Computed values

Li4BiSe2I3 (P3m1); r2SCAN+D4; mean atomic volume: 26 Å3/atom
GaCr (Fd-3m); HSE06+D3; mean atomic volume: 15 Å3/atom; vs lab value: GaCr (R-3m): volume = 13.78 Å³/atom (diffraction)
Na6AuBi2 (P63/mcm); r2SCAN; mean atomic volume: 27 Å3/atom
MoKCl<sub>4</sub> (C2); rev-vdW-DF2; mean atomic volume: 25 Å3/atom
Cu2TiSn (Fm-3m); r2SCAN; mean atomic volume: 15 Å3/atom
Ta<sub>2</sub>Ba<sub>4</sub>O<sub>9</sub> (P-3m1); PBEsol; mean atomic volume: 17 Å3/atom; vs lab value: Ta2Ba4O9 (P63/m): volume = 17.83 Å³/atom (diffraction)
orthorhombic RuMoP, nonmagnetic calculation; r2SCAN; mean atomic volume: 13 Å3/atom
GaIr<sub>3</sub>Sr<sub>2</sub> (P6<sub>3</sub>/mmc); r2SCAN; mean atomic volume: 19 Å3/atom
DyI<sub>3</sub> (dysprosium iodide) (C2/m); rev-vdW-DF2; mean atomic volume: 42 Å3/atom
Zn<sub>2</sub>SiS<sub>4</sub> (Pmn2<sub>1</sub>); PBE; mean atomic volume: 21 Å3/atom
CoS (cobalt(II) sulfide) (F-43m); r2SCAN+rVV10; mean atomic volume: 17 Å3/atom; vs lab value: CoS (P63/mmc): volume = 12.66 Å³/atom (diffraction)
Cu<sub>6</sub>W<sub>5</sub>Ti<sub>3</sub> (P4/mmm); PBE; mean atomic volume: 15 Å3/atom
RuMnNa<sub>2</sub>O<sub>4</sub> (P2/m); HSE06; mean atomic volume: 11 Å3/atom
ordered Sn<sub>0.5</sub>Ge<sub>0.5</sub>Se<sub>0.5</sub>S<sub>0.5</sub> (R3m); r2SCAN+rVV10; mean atomic volume: 24 Å3/atom
TiCl3 (P-1); r2SCAN+U+rVV10; mean atomic volume: 24 Å3/atom; vs lab value: TiCl3 (R-3): volume = 24.04 Å³/atom (diffraction)
In4SnTeBr4 (Immm); HSEsol; mean atomic volume: 31 Å3/atom
CsK2Lu3O6 (C2/m); HSE06; mean atomic volume: 16 Å3/atom
CsU2Te6 (Immm); PBE; mean atomic volume: 37 Å3/atom
Mn<sub>2</sub>TeO<sub>6</sub> (P312); r2SCAN; mean atomic volume: 11 Å3/atom
AlPtHfLi (F-43m); PBE; mean atomic volume: 16 Å3/atom
ordered Cs<sub>0.75</sub>Na<sub>0.25</sub>Sn (Cmcm); PBE; mean atomic volume: 45 Å3/atom
ZnSi4P4Br2 (R-3m); r2SCAN+rVV10; mean atomic volume: 22 Å3/atom
BeNiCo<sub>3</sub>B<sub>3</sub> (Pm); PBEsol; mean atomic volume: 8 Å3/atom
tetragonal cesium lead chloride; r2SCAN+rVV10; mean atomic volume: 35 Å3/atom; vs lab value: CsPbCl3 (Pm-3m): volume = 35.22 Å³/atom (diffraction)